PBEsol gives germanium disulfide (Pna2$_{1}$, no. 33) a mean atomic volume of 23 Å3/atom. Experiment gives GeS2 (I-42d) a volume of 22.88 Å³/atom (diffraction).
LDA gives Pt$_{3}$Cu (I4/mmm, no. 139) a mean atomic volume of 14 Å3/atom.
r²SCAN+D3(BJ) gives BaYF5 (P4/mmm) (-1.5% biaxial strain in the (001) plane) a lowest optical phonon frequency at Γ (imaginary shown as negative) of 97.04 1/cm, a relative permittivity ε$_{r}$ (electronic contribution, averaged over directions) of 2.568, a static refractive index n(0) averaged over directions of 1.603 and a linear birefringence (e-ray index minus o-ray index) of -0.022.
MACE-MPA-0 (machine-learned potential) gives Ba$_{4}$YLu$_{3}$O$_{10}$ (C2, no. 5) a transverse wave speed c$_{T}$ in a polycrystalline solid of 2.494 km s⁻¹ and a Debye temperature derived from elastic moduli of 314.0 K.
PBEsol predicts that MnNi$_{5}$Sn$_{2}$N$_{2}$ (I4/mmm, no. 139) has a formation energy of -0.1 eV/atom.
r²SCAN+D3(BJ) predicts that antimony trifluoride (Ama2, no. 40) (P = 1 GPa) has a computed minimum direct band gap of 5.568 eV.
MACE-MPA-0 (machine-learned potential) gives CdZnSn$_{2}$As$_{4}$ (I$\bar{4}$, no. 82) (P = 4.5 GPa) a mean atomic volume of 26 Å3/atom.
PBEsol gives MgZn$_{2}$In$_{2}$O$_{6}$ (R3m, no. 160) ((11$\bar{2}$0) biaxial strain, ε = -1%) (remark: doubtful) a static dielectric constant κ of 13.
PBEsol gives BaZnCu$_{2}$P$_{2}$ (P$\bar{3}$m1, no. 164) (remark: without LO-TO splitting) a top zone-centre optical mode of 281 1/cm.
PBEsol gives TiCoGe (P-62m) (-3.6% uniaxial strain along [11-20]) a mean atomic volume of 13 Å3/atom.
LDA predicts that BaSr2W2O9 (R3m) has a formation energy of -3.1 eV/atom.
r²SCAN0 predicts that Pb$_{3}$ZnSTe$_{3}$ (R3m, no. 160) (constrained to the Pb$_{3}$CdSTe$_{3}$ lattice) (remark: doubtful: a control may not isolate what it is meant to, or may not be quite as described) has a computed minimum direct band gap of 1.745 eV.
HLE17 predicts that CaSnTe$_{2}$ (R$\bar{3}$m, no. 166) has a direction-averaged hole mass m$_{h}$ (harmonic mean) of 0.292 m_e.
PET-OMat-S (machine-learned potential) predicts that TaW$_{2}$Ru (F$\bar{4}$3m, no. 216) has a shear modulus (VRH average) of 105.5 GPa, an E$_{VRH}$ of 279.2 GPa, a stiffness matrix element C11 of 398.6 GPa, a stiffness matrix element C12 of 194.5 GPa, a stiffness matrix element C44 of 107.9 GPa and an isotropic Poisson ratio (VRH) of 0.323.
GFN1-xTB (tight binding) gives TiSe (P-6m2) a mean atomic volume of 18 Å3/atom. Measurements on TiSe (P63/mmc) find a volume of 17.06 Å³/atom (diffraction).
PBEsol gives BaBi2B2O7 (R32) a conduction-band effective mass of 0.58 m_e.
PBEsol+D3(BJ) predicts that Al2NP (R3m) (at 7.5 GPa) has a mean atomic volume of 14 Å3/atom.
AM05 gives W$_{2}$MoCr (Fm$\bar{3}$m, no. 225) a mean atomic volume of 15 Å3/atom.
HSE06 gives Ti$_{4}$CuAg (P4/mmm, no. 123) a lowest optical phonon frequency at Γ (imaginary shown as negative) of 96.39 1/cm.
HSE06 gives silver aluminum sulfide (P3m1, no. 156) (+1% (10$\bar{1}$0) biaxial strain, out-of-plane dimension fixed) a computed bandgap of 2.7 eV. As measured, unstrained AgAlS2 (chalcopyrite, I-42d) has a band gap of 3.13 eV.
SevenNet-0 (machine-learned potential) predicts that AuMg$_{3}$Zn$_{2}$ (Amm2, no. 38) has a mean atomic volume of 18 Å3/atom.
PBEsol gives InGa$_{3}$Al$_{4}$P$_{8}$ (R3m, no. 160) a lowest optical phonon frequency at Γ (imaginary shown as negative) of 37.40 1/cm, a relative permittivity ε$_{r}$ (electronic contribution, averaged over directions) of 9.482 and a static refractive index n(0) averaged over directions of 3.079.
LDA predicts that tetragonal Rb₂AgIrCl₆ (I4/m) has a mean atomic volume of 23 Å3/atom.
HISS gives ZrTi$_{3}$S$_{7}$Se (P3m1, no. 156) (constrained to the ZrSn$_{3}$S$_{7}$Se lattice) a computed minimum direct band gap of 1.171 eV.